Calculated properties

- AlIn3N2P2 (Cmm2, no. 35): PET-MAD-S 1.6 (machine-learned potential) volume 18.7 Å³/atom
- MnSO4 (Cmcm), +2.4% uniaxial strain along [010]: GGA-PBE volume 12.7 Å³/atom [experiment: unstrained MnSO4 (Cmcm): volume 12.09 Å³/atom (diffraction)]
- bismuth telluride BiTe (Fm-3m, no. 225): RPBE volume 35.2 Å³/atom [experiment: volume 33.85 Å³/atom (diffraction)]
- trigonal BaSi2, 2 GPa: GGA-PBEsol volume 23.8 Å³/atom [experiment: BaSi2 (P-3m1) at ambient pressure: volume 25.20 Å³/atom (diffraction)]